Simulation summary

Task: estimate the HISS result for V4NiGa in Cmmm.
Answer: calculated band-gap energy 0.0 eV

Task: estimate the DFT (LDA) result for V2Os in P-3m1.
Answer: DOS near EF (about ±0.2 eV) 0.581 states/eV per atom

Q: What does DFT (PBEsol) give for Pb2SbBr in R-3m (remark: without LO-TO splitting)?
A: The highest optical phonon frequency at Γ is 115 cm⁻¹.

Q: What does TASK give for Sr2NiCuSb2 in P-6m2 (+1.2% biaxial strain parallel to (0001))?
A: The DOS near EF (about ±0.2 eV) is 0.569 states/eV per atom.

Task: estimate the PET-OMAD-S (machine-learned potential) result for Si in C2/m (+1.5% biaxial strain in the (001) plane).
Answer: V/N 21 Å³ per atom
Experimentally, unstrained Si (Fd-3m) has a volume of 20.02 Å³/atom (diffraction).

Task: estimate the DFT (r2SCAN) result for IrAgCu2Al4 in Cmm2 (using the IrCoCu2Al4 cell parameters).
Answer: mean nearest-neighbour (NN) spacing 2.502 Å and Ag-site bond length averaged over the 14 nearest neighbours 2.738 Å

Q: What does PET-MAD-S 1.6 (machine-learned potential) give for Mo2Si in I4/mcm?
A: The formation enthalpy is -0.3 eV atom⁻¹.

Q: What does MGGAC give for ordered AlP0.5As0.5 in Pmc21 (using the Al2PSb cell parameters)?
A: The calculated band-gap energy is 2.6 eV.

Q: What does DFT (LDA) give for Sr2SeH2 in I4/mmm?
A: The formation enthalpy is -1.2 eV atom⁻¹.

Q: What does DFT (r2SCAN) give for GaSbAs2 in R-3m?
A: The V/N is 22 Å³ per atom.

Q: What does r2SCAN+SOC give for IrRh7 in Fm-3m?
A: The DOS near EF (about ±0.2 eV) is 1.241 states/eV per atom.

Task: estimate the EAM (force field) result for CoNi3 in R-3m.
Answer: isotropic shear modulus μ (Hill approximation) 79.92 GPa, Young's modulus (Voigt–Reuss–Hill average) 208.8 GPa, elastic stiffness constant C11 313.5 GPa, elastic stiffness constant C12 125.5 GPa, elastic stiffness constant C13 100.7 GPa and elastic stiffness constant C33 335.4 GPa

Q: What does SG4 give for Nb6GePt in Pm-3?
A: The V/N is 17 Å³ per atom.

Task: estimate the r2SCAN+SOC result for CaC2N2Se2 in C2/c.
Answer: V/N 19 Å³ per atom

Task: estimate the DFT (PBEsol) result for Sr2Ni2InSn5 in Amm2.
Answer: calculated band-gap energy 0.0 eV

Q: What does hybrid DFT (HSE06) give for ordered In2Se2.5S0.5 in Pm (using the Sc4Se5S cell parameters)?
A: The calculated band-gap energy is 1.3 eV.

Q: What does DFT (LDA) give for SnGe8Si3 in Pmm2?
A: The V/N is 22 Å³ per atom.

Q: What does hybrid DFT (HSE06) give for Ga2Al2As3Bi in Fmm2?
A: The calculated minimum direct band gap is 1.071 eV.

Task: estimate the DFT (LDA) result for NaIBr2 in P63/mmc.
Answer: V/N 34 Å³ per atom

Task: estimate the DFT (PBEsol) result for CaPtAl in P4/nmm.
Answer: resistivity ρ at 300 K 14 μΩ·cm

Q: What does vdW-DF-cx give for Zr3S4Te2 in P-3m1 (at 3 GPa)?
A: The DOS near EF (about ±0.2 eV) is 0.257 states/eV per atom.

Q: What does BEEF-vdW give for HfNbMn2 in P4/mmm?
A: The DOS near EF (about ±0.2 eV) is 0.758 states/eV per atom, the average Fermi velocity is 3.748 10⁵ m/s, the near-EF spin polarization is -30.86 %, the isotropic shear modulus μ (Hill approximation) is 81.18 GPa, the Young's modulus (Voigt–Reuss–Hill average) is 212.8 GPa and the elastic stiffness constant C11 is 358.9 GPa.

Q: What does DFT (PBEsol) give for ordered Mg0.5Zn0.5Al2O4 in R3m?
A: The average electron effective mass is 0.36 m0.

Q: What does DFT (r2SCAN) give for α-NaFeO2-type SrHfN2 in R-3m (+1% biaxial strain parallel to (0001))?
A: The (0001) out-of-plane strain is -0.404 %.

Task: estimate the SOGGA11-X result for SrBr3 in P-1.
Answer: calculated minimum direct band gap 4.285 eV

Q: What does DFT (LDA) give for ZnBiI in Cmcm (uniaxially strained by -0.8% along [001])?
A: The V/N is 34 Å³ per atom.

Task: estimate the PET-OMAD-S (machine-learned potential) result for In2Al2AsN3 in P3m1.
Answer: V/N 15 Å³ per atom

Q: What does HSE03+SOC give for HfTaCSb in P-6m2?
A: The calculated band-gap energy is 0.0 eV.

Q: What does AM05 give for Y2PdNiAl4 in Amm2 (remark: doubtful: it includes the strain energy of another functional's geometry)?
A: The formation enthalpy is -0.7 eV atom⁻¹.

Task: estimate the DFT (r2SCAN) result for Cu5Si in P-62m.
Answer: DOS near EF (about ±0.2 eV) 0.302 states/eV per atom

Q: What does DFT (PBEsol) give for BaCu2In in R-3m (using the BaPt2In cell parameters)?
A: The resistivity ρ at 300 K is 32 μΩ·cm.

Q: What does SevenNet-0 (machine-learned potential) give for V3NbN4 in Pmm2?
A: The V/N is 10 Å³ per atom.